AlCu (110) (P4/mmm), 7.9 Å film | PBEsol | avg. NN distance rNN 2.531 Å | film thickness (nucleus to nucleus) 6.280 Å | shortest interatomic distance 2.441 Å
NiO (R-3m), gold dopant on a nickel site, under -3% of biaxial strain in the (0001) plane, 1 in 14 | PBE | unit-cell parameter a 2.881 Å | lattice parameter c 7.695 Å | mean distance between the dopant and its 6 nearest neighbours 2.323 Å | volume change per atom 2.807 %
hcp In (P63/mmc) | r²SCAN | unit-cell parameter a 3.377 Å | lattice parameter c 5.370 Å | density ρ 7.188 g cm⁻³ | avg. NN distance rNN 3.318 Å | shortest interatomic distance 3.318 Å; vs measured: In (distorted ccp, I4/mmm): density = 7.31 g/cm³
FeSi-type RuGe | HSE06 (remark: doubtful: the step to a band edge, which was taken from another method's bands, may not hold here) | theoretical Eg (direct) 0.684 eV; vs measured: band gap = 0.15 eV (B20 cubic, ceramic, electrical resistivity)
ordered CdS0.5Se0.5 (P3m1), neutral selenium-on-sulfur antisite, 36-atom cell, from the pure elements | PBEsol | E_form 0.11 eV
GeSi5 (P-1), neutral silicon interstitial, 24-atom cell, Si-rich | r²SCAN (remark: doubtful: it includes the strain energy of another functional's geometry) | E_form 3.88 eV
CdFeO2 (I4122) | r²SCAN | theoretical bandgap energy 0.00 eV
W2MoGe2Si4 (010) (Imm2), 4.9 Å film | PBE | D(E) averaged from about 0.2 eV below to about 0.2 eV above EF 0.490 states/eV per atom
ordered In0.25Ga0.5Al0.25Sb (Cm) | PET-OMAD-S (machine-learned potential) | cell volume per atom 30.1 A^3/atom
Zn2SiO4 (I-42d), neutral Zn interstitial, 28-atom cell, from the pure elements | PBE | E_form 4.14 eV
SrAl2Si2 (P-3m1), (11-20) surface, 12.5 Å film | PBEsol | CBM depth below vacuum 3.52 eV
SrCuZnGe2 (100) (I-4m2), 8.5 Å film | PBEsol | E_vac − EF 3.79 eV